First-principles data

cubic Ca1 Pt1 Si1 (001) surface (P213), 12.6 Å thick / rMS-RPBEl / vacuum work function 3.60 eV
HfNb2B4 (Immm), (010) surface, 8.3 Å film / DFT (r2SCAN) / vacuum work function 4.42 eV
M'-yttrium orthotantalate, vanadium substitutional on tantalum, 1/4 substitution / DFT (PBEsol) / computed largest spacing between adjacent energy levels near the Fermi level 2.421 eV / computed electronic gap between occupied and empty levels 2.421 eV [expt.: undoped YTaO4 (P2/c): band gap = 5.1 eV (powder, absorption edge and luminescence excitation)]
monoclinic Nb1 O4 Rh1 (001) surface (P2/c), 7.7 Å thick / hybrid DFT (HSE06) / electron affinity χ 5.11 eV
tetragonal Si2 W1 Zr2 (P4/mbm) / DFT (PBEsol) / largest normal-mode wavenumber at the simulation cell's Brillouin-zone center 449.9 cm-1 / Poisson's ratio (Hill) 0.229 / polycrystalline longitudinal sound velocity 6.409 km s⁻¹ / vt (polycrystal) 3.798 km s⁻¹ / θD^el 490.1 K
quadruple perovskite CaCu3Mn4O12 (Im-3), Bi substituting for Mn, 1 in 8 / hybrid DFT (HSE06) (remark: doubtful) / computed largest spacing between adjacent energy levels near the Fermi level 0.850 eV / computed electronic gap between occupied and empty levels 0.000 eV / net magnetic moment of the simulation cell (spin only) 16 μ_B / max. atomic spin moment ms 3.170 μ_B
hexagonal Cu2 La1 Ni3 (P6/mmm), neutral lanthanum monovacancy, 36-atom supercell, referenced to the pure elements / PET-MAD-S 1.6 (machine-learned potential) / defect formation energy 4.10 eV
rhombohedral Ir1 Rb1 Te2 (11-20) surface (R-3m), 4.1 Å thick / PET-OMAD-S (machine-learned potential) / surface formation energy 0.48 J/m2